Computed values

| compound | space group | system | theory | remark | result | observed |
|---|---|---|---|---|---|---|
| ordered AlP$_{0.5}$As$_{0.5}$ | #8 | - | PBE | - | theoretical band gap 1.4 eV | - |
| Hf$_2$CSi | #59 | - | MACE-MPA-0 (machine-learned potential) | - | volume 16 Å³/atom | - |
| aluminum monoxycarbide (Al$_2$CO) | #187 | - | LDA | - | theoretical band gap 1.9 eV | - |
| MgZnBi4O12 | Pm | +1.6% biaxial strain in the (001) plane, other dimensions held | PBEsol | - | mean distance to the nearest neighbour 2.097 Å; shortest distance from Bi to its first shell of neighbours 2.082 Å; longest distance from Bi to its first shell of neighbours 2.200 Å | - |
| PbHgS2 | R3m | - | PBE0@PBE | - | theoretical smallest direct gap 2.407 eV | - |
| ordered CdS$_{0.5}$Te$_{0.5}$ | #156 | - | PBEsol | - | bulk modulus 48 GPa | - |
| ordered K$_{0.5}$Li$_{0.5}$Ta$_{0.5}$Nb$_{0.5}$O$_3$ | #146 | - | PBEsol | - | hole mass (harmonic mean over directions) 1.527 m_e | - |
| Cu$_2$CN$_2$ | #139 | (100) biaxial strain, ε = -2.25% | r2SCAN | - | theoretical smallest direct gap 1.381 eV | - |
| Cd$_2$SnMgO$_4$ | #25 | - | MACE-MPA-0 (machine-learned potential) | - | shear modulus (Hill average) 14.08 GPa; Young's modulus (Hill average) 38.75 GPa | - |
| MoMnZnAl$_9$ | #187 | - | PBE | - | density of states within about 0.4 eV of the Fermi level 0.450 states/eV per atom; spin polarisation near the Fermi level -10.46 %; largest spin moment on one atom 1.529 μB | - |
| PdFe | #221 | - | LDA | not the ground state | volume 13 Å³/atom | - |
| GeSb$_2$S$_4$ | #119 | - | PBEsol | - | formation energy -0.2 eV/atom | - |
| Ba$_2$TiSnO$_6$ | #38 | +2% [001] uniaxial strain | PBE0 | - | theoretical smallest direct gap 4.895 eV | - |
| ordered LiTa$_{0.5}$Nb$_{0.5}$O$_3$ | #5 | (001) biaxial strain, ε = +1.5% | SevenNet-0 (machine-learned potential) | - | energy relative to the unstrained cell 3.555 meV/atom; mean in-plane stress, positive in tension 2.974 GPa | - |
| ordered Sn$_{0.5}$Si$_{0.5}$O$_2$ | #9 | - | PBE | - | formation energy -2.0 eV/atom | - |
| K$_2$BiSbF$_{12}$ | #65 | +1.5% [100] uniaxial strain | r2SCAN | - | theoretical smallest direct gap 3.776 eV | - |
| spinel cobalt rhodite | - | - | PW91 | - | largest spin moment on one atom 2.440 μB | ordered moment = 3.11 μB (cubic spinel, for Co, 4 K, neutron powder diffraction) |
| Pt$_3$NiAl$_4$ | #146 | (0001) biaxial strain, ε = +1% | PBEsol | - | density of states within about 0.2 eV of the Fermi level 0.196 states/eV per atom; energy relative to the unstrained cell 2.752 meV/atom; mean in-plane stress, positive in tension 3.080 GPa | - |
| SnGeSb4Te8 | - | sheet, +2% uniaxial strain along a shortest lattice vector | HSE03 | - | theoretical smallest direct gap 0.946 eV | - |
| Hf4TiC2N3 | R3m | +0.75% uniaxial strain along [0001] | PBE | - | density of states within about 0.2 eV of the Fermi level 0.255 states/eV per atom | - |
| FeZn$_3$Cr$_8$O$_{16}$ | #25 | - | r2SCAN | - | largest spin moment on one atom 3.590 μB | - |
| CuAu-ordered In$_{0.5}$Ga$_{0.5}$Sb | - | [110]–[001] shear strain: +1.8% | CHGNet 0.3.0 (machine-learned potential) | without LO-TO splitting | highest zone-center phonon frequency 130 cm-1 | - |
| lanthanum oxyselenide (La$_2$O$_2$Se) | #164 | (10$\bar{1}$0) in-plane biaxial strain of +1%, no out-of-plane cell relaxation | HSE06@PBE | - | theoretical band gap 3.4 eV | - |
| tellurium diiodide (TeI$_2$) | #136 | - | r2SCAN+D3(BJ) | - | theoretical smallest direct gap 1.030 eV | - |
| CoFe | #164 | (10$\bar{1}$0) biaxial strain, ε = -1.5% | EAM (force field) | - | energy relative to the unstrained cell 3.159 meV/atom; mean in-plane stress, positive in tension -3.099 GPa | - |
| yttrium phosphate (YPO$_4$) | #141 | lattice fixed to that of YAsO$_4$ | PBE | - | static dielectric constant 15 | unstrained YPO4 (xenotime, I41/amd): static permittivity = 8.1 (natural mineral) |
| NiFe | Pm-3m | - | PBEsol | - | volume 11 Å³/atom | NiFe (P4/mmm): volume = 11.49 Å³/atom (diffraction) |
| ordered Zr$_{0.5}$Ti$_{0.5}$SnS$_4$ | - | two-dimensional structure, biaxial in-plane strain ε = -3% | LDA | - | work function 6.5 eV | - |
| Li2HfWO6 | R3 | +1.2% uniaxial strain along [0001] | PBE | - | mean transverse strain -0.349 % | - |
| corundum (alumina) | - | - | PBE | without LO-TO splitting | highest zone-center phonon frequency 720 cm-1 | highest zone-centre phonon = 751 cm⁻¹ (corundum, ceramic, Raman backscattering) |
| NiFe2 | Fm-3m | - | LAK | - | net magnetic moment 2.3 μB/atom | - |
| rock-salt indium nitride | - | -0.75% [001] uniaxial strain | GFN1-xTB (tight binding) | without LO-TO splitting | highest zone-center phonon frequency 273 cm-1 | InN (F-43m): highest zone-centre phonon = 457 cm⁻¹ (film, Raman scattering) |